Calculated properties

At the HSE06@PBE level, CaSnF$_4$ [P4/nmm] (on the lattice of CaGeF4) shows a calculated E$_{gap}$ of 3.73 eV.
At the HSE06@PBE level, Ga$_2$AlSb$_3$ [Imm2] (-2% uniaxial strain along [100]) (remark: doubtful: the k-mesh, or the interpolation on it, may be too coarse) shows a calculated E$_{gap}$ of 1.11 eV.
According to HSE06, YLiTi$_2$O$_6$ [Pmn2$_1$] has a calculated E$_{gap}$ of 4.45 eV.
According to PBE+D3(BJ), KSbN2O8 [R-3] (-3% biaxial strain in the (0001) plane) has a calculated E$_{gap}$ of 2.36 eV.
At the GW (G0W0@PBE) level, wurtzite AlN [P63mc] shows a calculated E$_{gap}$ of 5.64 eV. Measurements on it find a band gap of 6.2 eV (wurtzite, 298 K).
According to PBE, MoTiBa<sub>2</sub>O<sub>6</sub> [#123] (-1% isotropic strain within the (001) plane) has a calculated E$_{gap}$ of 0.00 eV.
According to LDA, ZnSnN2 [P-6m2] (on the lattice of ZnGeN2) has a calculated E$_{gap}$ of 0.00 eV.
At the revPBE level, BC$_2$O [Pmm2] (on the lattice of BC2N) shows a calculated E$_{gap}$ of 0.00 eV.
At the HSE06 level, chalcopyrite CGSe (+1% uniaxial strain along [001], other dimensions held) shows a calculated E$_{gap}$ of 1.32 eV. Experimentally, unstrained CuGaSe2 (I-42d) has a band gap of 1.7 eV (experimental value quoted from Samanta).
According to r2SCAN, Pb2SnTiO6 [P4/mmm] has a calculated E$_{gap}$ of 2.18 eV.
According to SCAN, wurtzite magnesium monoxide (+1.6% uniaxial strain along [11-20]) has a calculated E$_{gap}$ of 4.01 eV. In the lab, unstrained MgO (Fm-3m) shows a band gap of 7.7 eV (direct, optical).
At the rev-vdW-DF2 level, PtSnWTe$_6$ [P3m1] shows a calculated E$_{gap}$ of 0.00 eV.